Relaxed structures from a DFT study of ZnSe (F-43m) with Al on 1.56% of the Zn sites (3.4×10²⁰ cm⁻³); periodic array of neutral dopants, at the undoped r2SCAN lattice

They can include metastable forms, forms that only their symmetry keeps from distorting, and reference structures, such as a clean host or a free molecule. Many lattices were held, and may come from another functional.

A doped cell (1 Al, 64 Se and 63 Zn atoms), relaxed in r2SCAN on the undoped crystal's lattice:
128
Lattice="0 11.333 11.333 11.333 0 11.333 11.333 11.333 0" pbc="T T T"
Al 0 0 0
Se 1.396 1.396 1.396
Se 4.245 4.245 1.419
Se 7.088 7.088 1.419
Se 9.938 9.938 1.396
Se 4.245 1.419 4.245
Se 1.419 4.245 4.245
Se 9.914 7.088 4.245
Se 7.088 9.914 4.245
Se 7.083 4.25 4.25
Se 4.25 7.083 4.25
Se 12.749 9.918 4.259
Se 9.918 12.749 4.259
Zn 5.667 5.667 5.667
Zn 8.501 8.501 5.671
Zn 11.333 11.333 5.682
Zn 14.165 14.165 5.671
Se 7.088 1.419 7.088
Se 9.914 4.245 7.088
Se 4.25 4.25 7.083
Se 1.419 7.088 7.088
Se 7.083 7.083 7.083
Se 12.748 7.083 7.083
Se 4.245 9.914 7.088
Se 9.916 9.916 7.085
Se 15.583 9.919 7.083
Se 7.083 12.748 7.083
Se 12.75 12.75 7.085
Se 9.919 15.583 7.083
Zn 8.501 5.671 8.501
Zn 5.671 8.501 8.501
Zn 11.335 8.501 8.501
Zn 8.501 11.335 8.501
Zn 14.165 11.331 8.501
Zn 11.331 14.165 8.501
Zn 16.995 14.165 8.501
Zn 14.165 16.995 8.501
Se 9.938 1.396 9.938
Se 7.088 4.245 9.914
Se 12.749 4.259 9.918
Se 4.245 7.088 9.914
Se 9.916 7.085 9.916
Se 15.583 7.083 9.919
Se 1.396 9.938 9.938
Se 7.085 9.916 9.916
Se 12.749 9.917 9.917
Se 18.407 9.918 9.918
Se 4.259 12.749 9.918
Se 9.917 12.749 9.917
Se 15.581 12.75 9.916
Se 7.083 15.583 9.919
Se 12.75 15.581 9.916
Se 9.918 18.407 9.918
Zn 11.333 5.682 11.333
Zn 8.501 8.501 11.335
Zn 14.165 8.501 11.331
Zn 5.682 11.333 11.333
Zn 11.333 11.333 11.333
Zn 16.984 11.333 11.333
Zn 8.501 14.165 11.331
Zn 14.165 14.165 11.335
Zn 11.333 16.984 11.333
Zn 17 17 11.336
Zn 19.811 14.188 11.367
Zn 14.188 19.811 11.367
Se 9.918 4.259 12.749
Se 7.083 7.083 12.748
Se 4.259 9.918 12.749
Se 9.917 9.917 12.749
Se 12.749 12.749 12.749
Se 18.407 12.749 12.749
Se 15.583 15.583 12.748
Se 12.749 18.407 12.749
Se 12.75 7.085 12.75
Se 15.581 9.916 12.75
Se 7.085 12.75 12.75
Se 9.916 15.581 12.75
Zn 14.165 5.671 14.165
Zn 11.331 8.501 14.165
Zn 16.995 8.501 14.165
Zn 8.501 11.331 14.165
Zn 14.165 11.335 14.165
Zn 19.811 11.367 14.188
Zn 5.671 14.165 14.165
Zn 11.335 14.165 14.165
Zn 16.993 14.172 14.172
Zn 22.632 14.188 14.188
Zn 8.501 16.995 14.165
Zn 14.172 16.993 14.172
Zn 19.827 17.006 14.172
Zn 11.367 19.811 14.188
Zn 17.006 19.827 14.172
Zn 14.188 22.632 14.188
Se 9.919 7.083 15.583
Se 7.083 9.919 15.583
Se 12.75 9.916 15.581
Se 15.583 12.748 15.583
Se 9.916 12.75 15.581
Se 12.748 15.583 15.583
Se 18.416 15.583 15.583
Se 15.583 18.416 15.583
Zn 14.165 8.501 16.995
Zn 11.333 11.333 16.984
Zn 17 11.336 17
Zn 8.501 14.165 16.995
Zn 14.172 14.172 16.993
Zn 19.827 14.172 17.006
Zn 11.336 17 17
Zn 17 17 17
Zn 22.663 17 17
Zn 14.172 19.827 17.006
Zn 19.827 19.827 16.993
Zn 17 22.663 17
Se 9.918 9.918 18.407
Se 12.749 12.749 18.407
Se 15.583 15.583 18.416
Se 18.416 18.416 18.416
Zn 14.188 11.367 19.811
Zn 11.367 14.188 19.811
Zn 17.006 14.172 19.827
Zn 14.172 17.006 19.827
Zn 19.827 16.993 19.827
Zn 16.993 19.827 19.827
Zn 22.632 19.811 19.811
Zn 19.811 22.632 19.811
Zn 14.188 14.188 22.632
Zn 19.811 19.811 22.632
Zn 17 17 22.663
